Computed values

Ca3Sb2S4Te2 (space group R-3m), -0.75% biaxial strain in the (0001) plane
functional: HSE06+D3(BJ)
theoretical smallest direct gap: 1.477 eV
energy relative to the unstrained cell: 0.948 meV/atom
mean in-plane stress, positive in tension: -0.825 GPa

zinc-blende AlAs (space group F-43m), +3% uniaxial strain along [110]
functional: HSE
theoretical smallest direct gap: 2.629 eV
experiment: unstrained AlAs (F-43m): smallest direct gap = 3.02 eV

tetragonal Cu2HgI4, +3% uniaxial strain along [001], other dimensions held
functional: RS-DDH
theoretical smallest direct gap: 2.046 eV
experiment: Cu2HgI4 (I-42m): band gap = 1.96 eV (film, optical measurement)

MgIn2Se4 (space group I-42m), +0.8% biaxial strain in the (110) plane
functional: GGA-PBEsol
theoretical smallest direct gap: 0.934 eV

LiIrO2 (space group P-3m1)
functional: GGA-PBEsol
theoretical smallest direct gap: 1.620 eV

CdSnZn2Te4 (space group I-4), +1.5% uniaxial strain along [001]
functional: r²SCANh
theoretical smallest direct gap: 1.889 eV
energy relative to the unstrained cell: 0.437 meV/atom
uniaxial stress, positive in tension: 0.279 GPa

monoclinic Ra2SrCaBr8 (space group C2/m), +3% uniaxial strain along [010]
functional: HISS
theoretical smallest direct gap: 5.831 eV
energy relative to the unstrained cell: 1.550 meV/atom
uniaxial stress, positive in tension: 0.474 GPa

8H-SiC, at 2.5 GPa
functional: DD-RSH-CAM
theoretical smallest direct gap: 4.122 eV
experiment: SiC (cubic, F-43m) at ambient pressure: smallest direct gap = 6.0 eV (300 K)

hexagonal SrCaNBr (space group P63mc)
functional: DD-PBE0
theoretical smallest direct gap: 3.846 eV

tetragonal MgZn3S4 (space group P-4m2), on the lattice of CdZn3S4
functional: HSE
theoretical smallest direct gap: 3.445 eV
experiment: Zn0.75Mg0.25S (alloy, P63mc): band gap = 3.95 eV (film, 300 K, optical transmission)

ZrS2 (space group R-3m)
functional: HISS
theoretical smallest direct gap: 2.848 eV

orthorhombic Al3P2As (space group Pmn21)
functional: HSE
theoretical smallest direct gap: 1.986 eV

orthorhombic Na2PtS2 (space group Cmc21)
functional: GW (G₀W₀@HSE06)
theoretical smallest direct gap: 3.422 eV

monoclinic Sr2CN2BrI (space group Cm)
functional: HSE
theoretical smallest direct gap: 5.379 eV

tetragonal CsLiZnTe2 (space group I-4m2)
functional: r²SCAN
theoretical smallest direct gap: 2.026 eV

tetragonal CuHg2GaSe4 (space group I-42m)
functional: r²SCANh
theoretical smallest direct gap: 0.454 eV

monoclinic Cd4Hg2S3TeSe2 (space group Cm)
functional: TPSS
remark: doubtful: the gap is so narrow that the bands may be crossed or inverted
theoretical smallest direct gap: 0.046 eV

Ag2ZnGeTe4 (space group I-4)
functional: revTPSS
theoretical smallest direct gap: 0.210 eV

tetragonal BeTe (space group P42/mnm)
functional: HSE03
theoretical smallest direct gap: 2.759 eV
experiment: BeTe (zinc blende, F-43m): smallest direct gap = 4.1 eV (300 K, optical reflection)

monoclinic SnSi2 (space group C2/m)
functional: GLLB-SC
theoretical smallest direct gap: 0.965 eV

orthorhombic SO2 (space group P212121)
functional: TPSSh
theoretical smallest direct gap: 4.263 eV

Ca2LaTaO6 (space group C2/m)
functional: r²SCAN
theoretical smallest direct gap: 4.154 eV

orthorhombic MnAlSi (space group Pnma)
functional: HSEsol
theoretical smallest direct gap: 2.250 eV

SiCN2 (space group Pmn21), +1% biaxial strain in the (001) plane
functional: r²SCAN+D3(BJ)-ATM
theoretical smallest direct gap: 2.488 eV